First-principles data

When BaIr [P6₃/mmc] is calculated with r2SCAN, the V/N is 30.3 A^3/atom.
We ran PBEsol on CsSrIrH6 [F-43m] and found that its static dielectric constant ε_0 is 13.2.
When W3RuCN [C2] is calculated with LDA, the average DOS within approximately ±0.4 eV of the Fermi level is 0.520 states/eV per atom.
When SrMoO₄ [R3̄m] (at the lattice parameters of SrUO₄) is calculated with r2SCAN (remark: doubtful: two programs disagree under PBEsol; without LO-TO splitting), the top zone-centre optical mode is 761 cm^-1. In experiments on unstrained SrMoO4 (I41/a), the highest zone-centre phonon is 888 cm⁻¹ (spontaneous Raman).
When Ag₅Si [P6̄2m] is calculated with PBEsol, the electrical resistivity at 300 K is 14.0 μΩ·cm.
We ran PBEsol on FrAgCuPo2 [I-4m2] (remark: without LO-TO splitting) and found that its top zone-centre optical mode is 137 cm^-1.
We ran r2SCAN-L on BeO [P42/mnm] (+0.5% uniaxial strain along [001]) and found that its computed E_g is 7.60 eV. In the lab, unstrained BeO (wurtzite, P63mc) shows a band gap of 10.5 eV (approximate value).
We ran r2SCAN+D4 on Sr2CdI6 [P-31m] and found that its hole effective mass m_h* harmonically averaged over directions is 0.832 m_0.
We ran rVV10 on V₂MoTe₆ [C2/m] (-1.5% [010] uniaxial strain) (remark: doubtful) and found that its average DOS within approximately ±0.2 eV of the Fermi level is 0.476 states/eV per atom.
We ran r2SCAN on Mg₃CdZn₂Se₆ [P3m1] and found that its lowest ω_opt(Γ) (< 0 if imaginary) is 27.47 cm^-1, its average lattice thermal conductivity at 300 K is 7.042 W/m-K, its lattice thermal conductivity κ_⊥ (normal to c) at 300 K is 8.645 W/m-K and its directionally averaged lattice thermal conductivity at 300 K without isotope scattering is 7.400 W/m-K.
We ran r2SCAN on AlTe [Fm3̄m] (+0.75% [001] uniaxial strain) and found that its average DOS within approximately ±0.2 eV of the Fermi level is 0.435 states/eV per atom, its Fermi-surface average of v_F is 9.858 10⁵ m/s, its total energy per atom referenced to zero strain is 0.362 meV per atom and its longitudinal stress in uniaxial tension (+) or compression (−) is 0.663 GPa.
We ran PBEsol on ScAlN₂ [Amm2] and found that its computed lowest direct bandgap is 0.578 eV.
We ran optB88-vdW on LaPtIn₃ [I4mm] and found that its lowest ω_opt(Γ) (< 0 if imaginary) is 26.12 cm^-1.
We ran PBEsol on Rh₃Al₅ [Cmm2] and found that its lowest ω_opt(Γ) (< 0 if imaginary) is -71.13 cm^-1.
When Al₂BP₂As [I4̄m2] is calculated with PBEsol, the E_form is -0.23 eV atom⁻¹.
When Ba5Mg [P4/mmm] is calculated with r2SCAN, the E_form is 0.00 eV atom⁻¹.